monoclinic ordered PbS0.4Se0.6 in No. 12, In incorporated on the Pb sublattice (In_Pb) (next to 6 Se), 1 in every 15 substituted / PBEsol / lattice constant a 7.349 Å / b lattice parameter 4.252 Å / lattice constant c 17.47 Å / average bond length at the dopant site (6 nearest neighbors) 2.915 Å / lattice volume change on a per-atom basis -1.020 %
Co3Ni4 in I4/mmm, Ag substituting for Ni (site 2 of 2), 12.5% Ag / r2SCAN / lattice constant a 2.494 Å / lattice constant c 24.95 Å / average bond length at the dopant site (12 nearest neighbors) 2.580 Å / lattice volume change on a per-atom basis 4.595 %
Sr2Ru3O8 in C2/m / r2SCAN / lattice constant a 11.68 Å / b lattice parameter 6.353 Å / lattice constant c 5.163 Å / theoretical density 5.600 g/cm^3 / average nearest-neighbor distance 2.056 Å / β (conventional cell) 110.1 degrees
orthorhombic Cr3CN in No. 63, O incorporated on the N sublattice (O_N), 1 in every 6 substituted / r2SCAN / lattice constant a 2.731 Å / b lattice parameter 9.208 Å / lattice constant c 6.990 Å / average bond length at the dopant site (6 nearest neighbors) 2.068 Å / lattice volume change on a per-atom basis 0.779 %
cubic ordered Hg0.25Zn0.75S in No. 215, Cl incorporated on the S sublattice (Cl_S), 1 in every 16 substituted / r2SCAN / lattice constant a 5.562 Å / average bond length at the dopant site (4 nearest neighbors) 2.651 Å / lattice volume change on a per-atom basis 2.278 %
tetragonal CsCdCl2Br in No. 123 / r2SCAN / lattice constant a 5.276 Å / lattice constant c 5.518 Å
Nb3Mo4 in R3m / r2SCAN / lattice constant a 4.529 Å / lattice constant c 19.54 Å
monoclinic HfWO5 in No. 9, Ta incorporated on the W sublattice (Ta_W), 1 in every 4 substituted / r2SCAN / lattice constant a 13.01 Å / b lattice parameter 4.902 Å / lattice constant c 5.594 Å / average bond length at the dopant site (6 nearest neighbors) 2.015 Å / lattice volume change on a per-atom basis 0.011 %
orthorhombic CeAu2Ge2 in No. 69 / PBEsol / lattice constant a 6.174 Å / b lattice parameter 6.177 Å / lattice constant c 10.45 Å / theoretical density 11.32 g/cm^3 / average nearest-neighbor distance 2.669 Å / average nearest-neighbor distance around Ce (CN = 16) 3.360 Å
triclinic In3Ga5P2As6 in No. 1, Be incorporated on the Ga sublattice (Be_Ga) (site 1 of 5), 1 in every 10 substituted / r2SCAN / lattice constant a 4.015 Å / b lattice parameter 9.143 Å / lattice constant c 10.79 Å / average bond length at the dopant site (4 nearest neighbors) 2.318 Å / lattice volume change on a per-atom basis -1.870 %
trigonal LaCrP2O8 in No. 147, Si incorporated on the P sublattice (Si_P), 1 in every 6 substituted / r2SCAN / lattice constant a 4.896 Å / lattice constant c 6.885 Å / average bond length at the dopant site (4 nearest neighbors) 1.615 Å / lattice volume change on a per-atom basis 0.118 %
monoclinic Sc5CCl8 in No. 12, S incorporated on the Cl sublattice (S_Cl) (site 2 of 4), 1 in every 16 substituted / r2SCAN / lattice constant a 17.94 Å / b lattice parameter 3.542 Å / lattice constant c 12.12 Å / average bond length at the dopant site (3 nearest neighbors) 2.463 Å / lattice volume change on a per-atom basis 0.379 %
MgPtGa3 in I4mm, Li substituting for Mg, 11.1% Li / r2SCAN / lattice constant a 3.829 Å / lattice constant c 12.03 Å / average bond length at the dopant site (12 nearest neighbors) 3.064 Å / lattice volume change on a per-atom basis -0.030 %
monoclinic Sr4GaBi in No. 15, Pb incorporated on the Bi sublattice (Pb_Bi), 1 in every 4 substituted / r2SCAN / lattice constant a 10.44 Å / b lattice parameter 15.02 Å / lattice constant c 7.255 Å / average bond length at the dopant site (8 nearest neighbors) 3.518 Å / lattice volume change on a per-atom basis 0.129 %
calciotantite (CaTa4O11), Zr incorporated on the Ta sublattice (Zr_Ta) (site 2 of 2), 1 in every 8 substituted / HSE06 / lattice constant a 6.297 Å / lattice constant c 12.27 Å / average bond length at the dopant site (6 nearest neighbors) 2.080 Å / lattice volume change on a per-atom basis 2.291 %
tetragonal SiS2 in I-42d / HSE06 / lattice constant a 5.577 Å / lattice constant c 8.663 Å; vs experimental value: a = 5.42, c = 8.718 Å (X-ray diffraction)
orthorhombic Mg5YPt in No. 63, Ni incorporated on the Pt sublattice (Ni_Pt), 1 in every 6 substituted / r2SCAN / lattice constant a 4.280 Å / b lattice parameter 10.05 Å / lattice constant c 14.26 Å / average bond length at the dopant site (9 nearest neighbors) 2.805 Å / lattice volume change on a per-atom basis -0.489 %
orthorhombic AgS2 in No. 69 / r2SCAN+D3(BJ) / lattice constant a 3.709 Å / b lattice parameter 10.52 Å / lattice constant c 12.69 Å / theoretical density 4.617 g/cm^3 / average nearest-neighbor distance 2.201 Å / mean layer spacing 6.343 Å
hexagonal NbSe2 in No. 194, Pd incorporated on the Nb sublattice (Pd_Nb) (site 2 of 2), 1 in every 16 substituted / r2SCAN+D3(BJ) / lattice constant a 3.464 Å / lattice constant c 25.20 Å / average bond length at the dopant site (6 nearest neighbors) 2.645 Å / lattice volume change on a per-atom basis 0.419 %
trigonal Mg3CuAl3Ge2 in No. 157 / r2SCAN / lattice constant a 6.678 Å / lattice constant c 4.018 Å
monoclinic Sr3Ga2GeSi in No. 5, As incorporated on the Ge sublattice (As_Ge), 1 in every 5 substituted / r2SCAN / lattice constant a 6.355 Å / b lattice parameter 18.95 Å / lattice constant c 4.176 Å / average bond length at the dopant site (2 nearest neighbors) 2.600 Å / lattice volume change on a per-atom basis -0.386 %
tetragonal CaPd4P2 in No. 136 / r2SCAN / lattice constant a 7.793 Å / lattice constant c 3.701 Å / theoretical density 7.797 g/cm^3 / average nearest-neighbor distance 2.518 Å / minimum interatomic distance 2.437 Å
monoclinic Hf2ZrTaS8 in No. 12 / r2SCAN+D3(BJ) / lattice constant a 11.75 Å / b lattice parameter 7.131 Å / lattice constant c 8.522 Å
tetragonal ScFeC2 in No. 129 / PBEsol / lattice constant a 3.309 Å / lattice constant c 7.240 Å
tetragonal Sr4PbS5 in No. 87 / HSE06 / lattice constant a 9.531 Å / lattice constant c 6.023 Å / theoretical density 4.359 g/cm^3 / average nearest-neighbor distance 3.003 Å / minimum interatomic distance 3.001 Å
Ru3Co4Ge2Si2 in P3m1, Fe substituting for Ru (7-fold site), 1 in 9 / r2SCAN / lattice constant a 3.941 Å / lattice constant c 10.54 Å / average bond length at the dopant site (7 nearest neighbors) 2.407 Å / lattice volume change on a per-atom basis -0.560 %
FePt2Au in P4/mmm / PBEsol / lattice constant a 2.761 Å / lattice constant c 7.712 Å / theoretical density 18.16 g/cm^3 / average nearest-neighbor distance 2.648 Å / minimum interatomic distance 2.610 Å
monoclinic Y2Zr2O7 in No. 12, F incorporated on the O sublattice (F_O) (4-fold site), 1 in every 21 substituted / HSE06 / lattice constant a 6.851 Å / b lattice parameter 9.489 Å / lattice constant c 5.641 Å / average bond length at the dopant site (4 nearest neighbors) 2.418 Å / lattice volume change on a per-atom basis 0.553 %
HfRh6Sb in P4/mmm / r2SCAN / lattice constant a 5.543 Å / lattice constant c 3.923 Å
W2Mo2SSe7 in P3m1 / r2SCAN+D3(BJ) / lattice constant a 3.284 Å / lattice constant c 25.90 Å
WCoGe in P-62m / r2SCAN / lattice constant a 6.023 Å / lattice constant c 3.823 Å / theoretical density 13.09 g/cm^3 / average nearest-neighbor distance 2.422 Å / minimum interatomic distance 2.330 Å
tetragonal Mg2ZrFeRh4 in No. 123, Cd incorporated on the Mg sublattice (Cd_Mg) (site 2 of 2), 1 in every 8 substituted / r2SCAN / lattice constant a 4.382 Å / lattice constant c 6.264 Å / average bond length at the dopant site (8 nearest neighbors) 2.778 Å / lattice volume change on a per-atom basis 0.441 %